{"compound": "Ni26Bi15S16", "space_group": "P1", "system": "(001) surface", "method": "r2SCAN meta-GGA", "remark": "on the NiS2 side of (001), next to Ni", "ΔE‡_diss(H2*, r²SCAN) [eV]": 0.26, "H2 dissociated-state energy with the fragments next to each other (r2SCAN meta-GGA) [eV]": -0.70, "ETS(H2 dissociation, r²SCAN) [eV]": -0.43}
{"compound": "Nd2NiO4", "space_group": "I4/mmm", "system": "neutral O vacancy, O-rich", "method": "r2SCAN+U", "energy of formation [eV]": 4.72}
{"compound": "SnGe4Si", "space_group": "P4_2/n", "method": "HSE06 hybrid DFT", "calculated min. direct gap [eV]": 0.68, "calculated fundamental gap including spin–orbit effects [eV]": 0.52}
{"compound": "VBO4", "space_group": "P3_121", "method": "r2SCAN meta-GGA", "K0 [GPa]": 36}
{"compound": "rock-salt SnAs", "space_group": "Fm-3m", "method": "r2SCAN+rVV10", "formation energy [eV atom⁻¹]": -0.09}
{"compound": "KSc2ThTe2", "space_group": "P4/mmm", "method": "r2SCAN meta-GGA", "magnetic moment [μ_B/atom]": 0.00}
{"compound": "HfZnAs2", "space_group": "P3m1", "method": "HSE06 hybrid DFT", "calculated energy gap [eV]": 0.00}
{"compound": "CuBe3AlO5(10-11) slab", "space_group": "P6_3mc", "method": "r2SCAN+U", "remark": "may be polar", "surface energy [J/m²]": 1.52}
{"compound": "Ga2ZrSn4O13(101) slab", "space_group": "P2/m", "method": "r2SCAN meta-GGA", "surface energy [J/m²]": 1.52}
{"compound": "SrBeF4(001) slab", "space_group": "I4_1/a", "method": "r2SCAN meta-GGA", "VBM depth below vacuum [eV]": 8.75}
{"compound": "Y7Cu16MoO32", "space_group": "C2", "method": "r2SCAN+U", "formation energy [eV atom⁻¹]": -1.86}
{"compound": "orthorhombic Y2W3O12", "space_group": "Pbcn", "system": "interstitial Cu", "method": "r2SCAN, against HSE06's band edges", "donor energy level below the bottom of the conduction band [eV]": 1.05, "acceptor level above the VBM [eV]": 5.43, "deepest defect transition level, from the nearer of the VBM and CBM [eV]": 1.36}
{"compound": "NaPtAsS2", "space_group": "Pca2_1", "method": "HSE06 hybrid DFT", "calculated min. direct gap [eV]": 2.51}
{"compound": "HgUO4", "space_group": "R-3m", "method": "r2SCAN meta-GGA", "magnetic moment [μ_B/atom]": 0.00}
{"compound": "monticellite (CaMgSiO4)", "space_group": "Pnma", "method": "PBE0", "formation energy [eV atom⁻¹]": -3.08, "experiment": "formation enthalpy = -2261.9 kJ/mol, or -3.349 eV/atom (298 K)"}
{"compound": "LuCoSi", "space_group": "Pnma", "method": "r2SCAN meta-GGA", "shear modulus [GPa]": 77, "elastic modulus (E) [GPa]": 191}
{"compound": "CuInZrSe3", "space_group": "Cmcm", "method": "r2SCAN+rVV10", "formation energy [eV atom⁻¹]": -0.96}
{"compound": "ThCr2Si2-type PrCo2P2", "method": "r2SCAN meta-GGA", "remark": "4f moments left out", "maximum local magnetic moment [μ_B]": 0.84, "saturation magnetisation μ_0M_s [T]": 0.26, "magnitude of the spin polarisation of the Fermi-level density of states [%]": 10, "energy gain of the FM state over the most stable alternative spin configuration [meV per magnetic atom]": 6, "experiment": "ordered moment = 3.08 μB (for Pr, 1.6 K, neutron powder diffraction)"}
{"compound": "AgZn2AlTe4", "space_group": "P-42m", "method": "r2SCAN+rVV10", "formation energy [eV atom⁻¹]": -0.44}
{"compound": "SrSnO2", "space_group": "Pmmn", "method": "HSE06+D3", "calculated min. direct gap [eV]": 1.89, "calculated fundamental gap including spin–orbit effects [eV]": 1.78, "density ρ [g cm⁻³]": 4.97, "ΔE vs. competing phases [meV atom⁻¹]": 215}
{"compound": "GaTi3O8", "space_group": "Immm", "method": "r2SCAN meta-GGA", "formation energy [eV atom⁻¹]": -2.81}
{"compound": "Sc2Ni7", "space_group": "R-3m", "method": "r2SCAN meta-GGA", "density ρ [g cm⁻³]": 7.24, "ΔE vs. competing phases [meV atom⁻¹]": 2, "crystal binding energy relative to isolated atoms [eV atom⁻¹]": 4.87, "D(EF) [per eV per atom]": 0.75}
{"compound": "PtGe4(010) slab", "space_group": "Ccce", "method": "RPBE", "remark": "on (010), with the saddle 0.62 eV below the gas", "DFT-RPBE O2 dissociation barrier starting from the gas-phase molecule [eV]": 0.00}
{"compound": "Na2LuBiTe4", "space_group": "Imma", "system": "hydrogen interstitial", "method": "r2SCAN+rVV10", "binding energy for single-H insertion [eV]": -1.58, "relaxation volume Ω_rel of an interstitial hydrogen atom [Å^3]": 3.0, "change in total magnetic moment of the cell on adding one H atom [μ_B]": 0.00}